{"formula": "ScZr2Si2", "sg": "P4/mbm", "xc": "r²SCAN", "formation energy from the elements [eV per atom]": -0.87}
{"formula": "Sc2Pt3Si5", "sg": "Ibam", "case": "(121) surface", "xc": "r²SCAN", "remark": "on (121), S next to Sc, H to Pt", "H2S dissociated-state energy with the fragments next to each other (r2SCAN meta-GGA) [eV]": -1.79}
{"formula": "IrPdB", "sg": "Fdd2, orthorhombic", "xc": "r²SCAN", "average volume per atom [Å³ per atom]": 12.4, "measured": "volume = 12.26 Å³/atom (diffraction)"}
{"formula": "VFeAs2", "sg": "Pbcn, orthorhombic", "case": "no spin", "xc": "r²SCAN", "theoretical density [g/cm3]": 7.52, "energy of cohesion [eV per atom]": 3.99, "DOS at the Fermi level [per eV per atom]": 1.088}